formula, symmetry, system, method, net spin moment [Bohr magnetons per atom], experimental value
SrMnFeF7, C2, -, r2SCAN, 0.00, -
TiWCN, P3m1, -3% uniaxial strain along [0001], PBEsol, 0.00, -
CuCoPtNi, Pmmm, -1.5% biaxial strain in the (100) plane, PBE, 0.64, -
CoNi2Cu, I-4m2, -, LDA, 0.69, -
Sr4Cr2InO9, Fmm2, -, PBE+U, 0.31, -
Ba5Fe2Cr3O14, Cm, -, r2SCAN, 0.25, -
L10 NiFe, P4/mmm, +1.5% biaxial strain in the (001) plane, PBEsol, 1.63, "unstrained Fe0.5Ni0.5 (alloy, Fm-3m): saturation moment per atom 1.69 μB (experimental value quoted from Swartzendruber et al.)"
TaCrC2, R-3m, -, PBE, 0.41, -
MgMn6Sn6, P6/mmm, +2% equibiaxial strain in (0001), LDA, 1.00, -
Cd3Pr, R-3m, -1% equibiaxial strain in (0001), LDA, 0.00, -
Fe3CoPd3, Imm2, at the lattice parameters of Fe3CoNi3, PBEsol, 1.29, -
Cs4CdNi3F12, R-3m, +3.6% equibiaxial strain in (0001), r2SCAN, 0.30, -
Pd2NiZn, Pmm2, -, PBE, 0.07, -
HfRuCoNi, F-43m, -, PBE+rVV10L, 0.65, -
FeCoPdAu, Pmmm, +4.5% shear strain between [001] and [100], PBEsol, 1.27, -
CaPb9Co2, P6/mmm, -, PBE, 0.15, -